Computed values

1. HgCr2Se4 (Fd-3m): vdW-DF2 magnetization M 0.86 μB per atom [measured: net moment = 0.857 μB/atom (give or take 0.1, at 2 K, by magnetometry, on a single crystal)]
2. cubic STO (Pm-3m): r2SCAN+rVV10 (remark: the highest of several) wavenumber of the LO mode at the zone centre 785 cm⁻¹